Simulation summary

Within PBE+D3(BJ), trigonal GeSe2 (germanium(IV) selenide) in #164 is found to have a density of 5.744 g/cm³, a mean distance to the nearest neighbour of 2.574 Å, a lattice constant a of 3.602 Å, a lattice constant c of 5.933 Å and a mean distance from the Ge site to its 6 nearest neighbours of 2.574 Å. Experiment gives GeSe2 (amorphous) a density of 4.16 g/cm³ (293 K).
rhombohedral Ag2ZrWO6 in #148 was studied in GGA-PBEsol, where its density equals 7.989 g/cm³, its mean distance to the nearest neighbour equals 2.027 Å, its lattice constant a equals 5.498 Å, its lattice constant c equals 13.98 Å and its mean distance from the Ag site to its first shell of neighbours equals 2.489 Å.
LaLuO3 in R-3c was studied in GGA-PBEsol, where its density equals 8.274 g/cm³, its mean distance to the nearest neighbour equals 2.213 Å, its lattice constant a equals 5.940 Å, its lattice constant c equals 14.26 Å and its mean distance from the La site to its 3 nearest neighbours equals 2.308 Å.
Within DFT-LDA, PdZn in R-3m is found to have a density of 10.35 g/cm³, a mean distance to the nearest neighbour of 2.572 Å, a lattice constant a of 2.831 Å, a lattice constant c of 11.92 Å and a mean distance from the Pd site to its 12 nearest neighbours of 2.702 Å.
Within GGA-PBEsol, rhombohedral Cs4HgP2 in #166 is found to have a density of 4.369 g/cm³, a mean distance to the nearest neighbour of 3.051 Å, a lattice constant a of 6.113 Å, a lattice constant c of 27.98 Å and a mean distance from the Cs site to its first shell of neighbours of 3.905 Å.
Within GGA-PBEsol, tetragonal PbZrO3 (lead zirconium oxide) in #99 is found to have a density of 7.977 g/cm³, a mean distance to the nearest neighbour of 2.134 Å, a lattice constant a of 4.117 Å, a lattice constant c of 4.254 Å and a mean distance from the Zr site to its 5 nearest neighbours of 2.063 Å. Measurements on PbZrO3 (Pbam) find a density of 8.3 g/cm³.
Within GGA-PBEsol, trigonal InScO3 in #156 is found to have a density of 5.892 g/cm³, a mean distance to the nearest neighbour of 2.115 Å, a lattice constant a of 3.371 Å, a lattice constant c of 5.949 Å and a mean distance from the In site to its 7 nearest neighbours of 2.298 Å.
tetragonal Y3InN4 in #139 was studied in GGA-PBEsol, where its density equals 6.508 g/cm³, its mean distance to the nearest neighbour equals 2.387 Å, its lattice constant a equals 4.821 Å, its lattice constant c equals 9.607 Å and its mean distance from the Y site to its 6 nearest neighbours equals 2.403 Å.
Within GGA-PBE, tetragonal TiIn in #123 is found to have a density of 7.009 g/cm³, a mean distance to the nearest neighbour of 3.003 Å, a lattice constant a of 3.003 Å, a lattice constant c of 4.273 Å and a shortest distance from In to another atom of 3.003 Å.
Within GGA-PBE, tetragonal Ba2TiSnO6 in #123 is found to have a density of 6.476 g/cm³, a mean distance to the nearest neighbour of 2.185 Å, a lattice constant a of 4.106 Å, a lattice constant c of 8.171 Å and a mean distance from the Ba site to its 12 nearest neighbours of 2.899 Å.
trigonal GeTaCSn in #156 was studied in rev-vdW-DF2, where its density equals 8.356 g/cm³, its mean distance to the nearest neighbour equals 2.284 Å, its lattice constant a equals 3.282 Å, its lattice constant c equals 16.38 Å and its mean distance from the Ta site to its first shell of neighbours equals 2.441 Å.
hexagonal FeTaSe4 in #187 (ferromagnetic (10-10) sheets with alternating magnetization) was studied in rVV10, where its density equals 7.150 g/cm³ and its mean distance to the nearest neighbour equals 2.539 Å.
orthorhombic In2PAs in #31 was studied in GGA-PBEsol, where its density equals 5.204 g/cm³ and its mean distance to the nearest neighbour equals 2.568 Å.
cubic CoNiSi4 in #227 was studied in GGA-PBE, where its density equals 4.894 g/cm³, its mean distance to the nearest neighbour equals 2.315 Å and its lattice constant a equals 10.77 Å.
cubic CeMg in #221 (+2.4% strain applied along the [001] axis) was studied in GGA-PBEsol, where its density equals 5.133 g/cm³, its mean distance to the nearest neighbour equals 3.258 Å, its shortest distance from Mg to its first shell of neighbours equals 3.258 Å, its longest distance from Mg to its first shell of neighbours equals 3.258 Å and its mean transverse strain equals -1.041 %.
cubic Ta6SnGe in #200 (+1.5% (001) biaxial strain) was studied in GGA-PBEsol, where its density equals 14.87 g/cm³, its mean distance to the nearest neighbour equals 2.660 Å, its shortest distance from Ge to its first shell of neighbours equals 2.884 Å, its longest distance from Ge to its first shell of neighbours equals 2.932 Å and its strain normal to the (001) plane equals -1.188 %.
Within r2SCAN+D3(BJ), trigonal Sn2Se3Te in #164 is found to have a density of 6.000 g/cm³, a mean distance to the nearest neighbour of 2.774 Å, a lattice constant a of 3.890 Å, a lattice constant c of 25.43 Å and a mean distance from the Sn site to its 6 nearest neighbours of 2.775 Å.
cubic NdS (neodymium monosulfide) in #225 (-1.2% strain applied along the [001] axis) was studied in GGA-PBE, where its density equals 6.114 g/cm³, its mean distance to the nearest neighbour equals 2.857 Å, its shortest distance from Nd to its first shell of neighbours equals 2.857 Å, its longest distance from Nd to its first shell of neighbours equals 2.895 Å and its mean transverse strain equals 0.112 %. When unstrained NdS (cubic, Fm-3m) is measured, the density is 6.36 g/cm³.
monoclinic ZrO2 in P21/c was studied in GGA-PBEsol, where its density equals 5.856 g/cm³, its mean distance to the nearest neighbour equals 2.084 Å, its lattice constant a equals 5.131 Å, its lattice constant b equals 5.215 Å, its lattice constant c equals 5.297 Å and its β of the conventional cell equals 99.59 °. Experimentally, it has a density of 5.85 g/cm³ (monoclinic baddeleyite, 298 K) and a = 5.148, b = 5.203, c = 5.316 Å (on the paper's own axes).
Within GGA-PBE, orthorhombic MgCoO2 in #47 is found to have a density of 5.042 g/cm³, a mean distance to the nearest neighbour of 2.103 Å, a lattice constant a of 2.937 Å, a lattice constant b of 3.010 Å, a lattice constant c of 4.293 Å and a mean distance from the Mg site to its 6 nearest neighbours of 2.117 Å.
Within GGA-PBEsol, CuAu-ordered Ga2AsSb in #115 is found to have a density of 5.451 g/cm³, a mean distance to the nearest neighbour of 2.524 Å, a lattice constant a of 4.169 Å, a lattice constant c of 5.892 Å and a mean distance from the Ga site to its 4 nearest neighbours of 2.554 Å.
tetragonal Sr2SnMnO6 in #123 was studied in GGA-PBE (remark: not the ground state), where its density equals 5.827 g/cm³, its mean distance to the nearest neighbour equals 2.105 Å, its lattice constant a equals 3.993 Å, its lattice constant c equals 7.953 Å and its mean distance from the Sn site to its 6 nearest neighbours equals 2.032 Å.
trigonal InBN2 in #156 was studied in GGA-PBEsol, where its density equals 6.133 g/cm³, its mean distance to the nearest neighbour equals 1.704 Å, its lattice constant a equals 3.041 Å, its lattice constant c equals 5.195 Å and its mean distance from the N site to its first shell of neighbours equals 1.740 Å.
KCdBi in P4/nmm was studied in GGA-PBEsol, where its density equals 6.054 g/cm³, its mean distance to the nearest neighbour equals 3.213 Å, its lattice constant a equals 4.875 Å, its lattice constant c equals 8.322 Å and its mean distance from the Cd site to its 4 nearest neighbours equals 3.027 Å.